1. rhombohedral In₃GaS₃Se₃ (R3, no. 146), -3% (0001) biaxial strain, out-of-plane dimension fixed: PBEsol energy relative to the unstrained cell 25.35 meV/atom, mean in-plane stress, positive in tension -6.409 GPa
2. beta-ZrMo₂O₈, uniaxial [100] strain of +2%: GW (G0W0@r2SCAN) calculated band gap 4.57 eV
3. orthorhombic Cd₂Zn₃S₄Se (Imm2, no. 44): r2SCAN hole mass (harmonic mean over directions) 0.416 m_e
4. cubic ZrNi₂ (Fd3̄m, no. 227): TM density of states within about 0.2 eV of the Fermi level 1.013 states/eV per atom
5. Sr2LaNi (P4mm): vdW-DF-cx density of states within about 0.2 eV of the Fermi level 0.963 states/eV per atom, mean Fermi velocity 2.437 10⁵ m/s
6. tetragonal LaPdGeN (P4/nmm, no. 129): optPBE-vdW density of states within about 0.2 eV of the Fermi level 0.431 states/eV per atom
7. monoclinic KRbMg₃GeP₄ (P2, no. 3): r2SCAN calculated band gap 1.17 eV
8. zinc-blende InP (F-43m), +1.6% uniaxial strain along [110]: r2SCAN density 4.666 g/cm³, mean distance to the nearest neighbour 2.559 Å, shortest distance from In to its first shell of neighbours 2.559 Å, longest distance from In to its first shell of neighbours 2.569 Å, mean transverse strain -0.442 %; vs experimental value: unstrained InP (F-43m): density 4.787 g/cm³ (300 K)
9. MgIr2Sn2 (P-3m1), +1.5% biaxial strain in the (11-20) plane: r2SCAN lowest optical phonon at the zone centre (negative if imaginary) 72.52 cm⁻¹
10. orthorhombic InGa₂BAs₄ (Pmm2, no. 25): PBEsol energy of formation -0.04 eV/atom
11. tetragonal MnCoS₂ (P4̄m2, no. 115): LDA density of states within about 0.2 eV of the Fermi level 0.680 states/eV per atom, mean Fermi velocity 2.218 10⁵ m/s
12. CdZn2HgSeTe3 (Cm): N12 hole mass (harmonic mean over directions) 0.093 m_e, shear modulus (Hill average) 18.94 GPa, Young's modulus (Hill average) 49.75 GPa, highest zone-centre vibration of the computed cell 183.1 cm⁻¹, energy of mixing from CdHg3SeTe3 and CdZn3SeTe3 in the R3m structure 5.287 meV/atom, Poisson's ratio (Hill average) 0.314
13. B8 MgTe, +1.5% (0001) biaxial strain: evGW0@r2SCAN calculated smallest direct gap 2.978 eV; vs experimental value: unstrained MgTe (F-43m): band gap 3.5 eV (quoted in the Experimental column of Table 1)
14. Rb5AuI4 (I4/mmm), +1% biaxial strain in the (001) plane: HSE06 calculated smallest direct gap 3.530 eV
15. A15 Nb₃Pt: WC calculated band gap 0.00 eV; vs experimental value: band gap 0 eV (A15, a metal, no gap)
16. HgInAlTe4 (I-4): WC calculated band gap 0.73 eV